When CdS (F-43m) is measured, the highest zone-centre phonon is 246 cm⁻¹ (film, 4.1 nm, 100 K, in situ resonant Raman). When wurtzite cadmium monosulfide (space group P63mc) (-0.75% biaxial strain in the (0001) plane) is calculated with PBE (remark: without LO-TO splitting), the highest zone-center phonon frequency is 283 cm-1.
When Ti2SeS (space group Pmm2) (+3.6% biaxial strain in the (010) plane) is calculated with LDA, the lattice constant a is 3.361 Å, the lattice constant b is 3.198 Å, the lattice constant c is 5.885 Å, the density is 5.428 g/cm³, the mean distance to the nearest neighbour is 2.515 Å and the shortest distance from S to its first shell of neighbours is 2.496 Å.